Experiment gives unstrained CuTaN2 (R-3m) a volume of 12.38 Å³/atom (293 K, diffraction). Within DFT-PBEsol, delafossite-type CuTaN2 (under biaxial strain of -2.4% in the (0001) plane) is found to have a volume of 11.8 Å³/atom.